DFT results

## digallium pentatelluride [Cmc2₁]
HSE06+D3 results
unit-cell edge length a: 4.151 Å
b-axis length: 16.16 Å
c: 13.62 Å
ρ_calc: 5.653 g/cc
⟨dNN⟩: 2.659 Å
mean spacing of neighbouring layers: 6.808 Å
observed: Ga2Te5 (tetragonal, I4/m): density = 5.85 g/cm³

## Rb₃KZn₂Ge₂ [Pm], Sr substitutional on Rb (SrRb) (site 3 of 3), substitution level 1/12
r2SCAN meta-GGA results
unit-cell edge length a: 6.809 Å
b-axis length: 6.118 Å
c: 6.635 Å
average bond length at the dopant site (15 nearest neighbors): 3.884 Å
atomic volume change ΔΩ/Ω0: -1.731 %

## LaYRu₄ [F4̄3m]
r2SCAN meta-GGA results
unit-cell edge length a: 7.599 Å

## CrAuF₆ [R3̄], Cd substitutional on Cr (CdCr), substitution level 1/4
r2SCAN meta-GGA results
unit-cell edge length a: 5.064 Å
c: 14.25 Å
average bond length at the dopant site (6 nearest neighbors): 2.210 Å
atomic volume change ΔΩ/Ω0: 5.377 %

## La6Ir2CoAu [R3], Pt substituting for Ir (next to 1 Co and 6 La), 1 in 6
r2SCAN meta-GGA results
unit-cell edge length a: 7.248 Å
c: 20.20 Å
average bond length at the dopant site (7 nearest neighbors): 3.063 Å
atomic volume change ΔΩ/Ω0: 0.884 %

## monoclinic tantalum ditelluride [C2/m]
r2SCAN+D3(BJ) results
unit-cell edge length a: 14.82 Å
b-axis length: 3.659 Å
c: 9.445 Å
ρ_calc: 9.104 g/cc
⟨dNN⟩: 2.735 Å
conventional unit cell angle β: 111.3 deg
observed: a = 14.76, b = 3.63, c = 9.32 Å (X-ray diffraction at room temperature, on the paper's own axes), density = 9.4 g/cm³

## Ag₂HgGeSSe₃ [Cm], Sn substitutional on Ge (SnGe), substitution level 1/4
r2SCAN meta-GGA results
unit-cell edge length a: 8.266 Å
b-axis length: 8.352 Å
c: 7.284 Å
average bond length at the dopant site (4 nearest neighbors): 2.522 Å
atomic volume change ΔΩ/Ω0: 1.579 %

## Ga₃AlAs₄ [P4̄m2]
r2SCAN meta-GGA results
unit-cell edge length a: 4.013 Å
c: 11.31 Å

## beta-lead(IV) oxide, Mg substitutional on Pb (MgPb), doped with 12.5% magnesium
r2SCAN meta-GGA results
unit-cell edge length a: 4.965 Å
c: 3.373 Å
average bond length at the dopant site (6 nearest neighbors): 2.100 Å
atomic volume change ΔΩ/Ω0: -1.736 %

## β-TaNO [P2₁/c], In substitutional on Ta (InTa), substitution level 1/8
r2SCAN meta-GGA results
unit-cell edge length a: 5.066 Å
b-axis length: 5.009 Å
c: 5.284 Å
average bond length at the dopant site (7 nearest neighbors): 2.229 Å
atomic volume change ΔΩ/Ω0: 2.877 %

## YTiNbIr2 [I-4m2], Ni substituting for Ir, 1 in 10
r2SCAN meta-GGA results
unit-cell edge length a: 4.340 Å
c: 10.41 Å
average bond length at the dopant site (5 nearest neighbors): 2.490 Å
atomic volume change ΔΩ/Ω0: -1.114 %

## Ba₂AuCuAs₂ [P6̄m2], Cd substitutional on Cu (CdCu), substitution level 1/4
r2SCAN meta-GGA results
unit-cell edge length a: 4.494 Å
c: 9.291 Å
average bond length at the dopant site (3 nearest neighbors): 2.725 Å
atomic volume change ΔΩ/Ω0: 2.232 %

## SrCuTaS₄ [P2₁/m], Pd substitutional on Cu (PdCu), substitution level 1/4
HSE06 hybrid DFT results
unit-cell edge length a: 5.750 Å
b-axis length: 8.956 Å
c: 7.656 Å
average bond length at the dopant site (4 nearest neighbors): 2.497 Å
atomic volume change ΔΩ/Ω0: 1.336 %

## Co₃Si [Pm3̄m]
r2SCAN meta-GGA results
unit-cell edge length a: 3.517 Å
ρ_calc: 7.820 g/cc
⟨dNN⟩: 2.487 Å
minimum interatomic distance: 2.487 Å

## NaAuC₂ [P4/mmm]
HSE06 hybrid DFT results
unit-cell edge length a: 3.794 Å
c: 5.209 Å
ρ_calc: 5.404 g/cc
⟨dNN⟩: 1.802 Å
average nearest-neighbor distance around Au (CN = 2): 1.987 Å

## cobalt distannide, (100) film, roughly 13 angstroms thick
DFT (PBEsol) results
unit-cell edge length a: 5.399 Å
b-axis length: 6.278 Å
⟨dNN⟩: 2.585 Å
height difference Δz between the highest and lowest atoms: 11.60 Å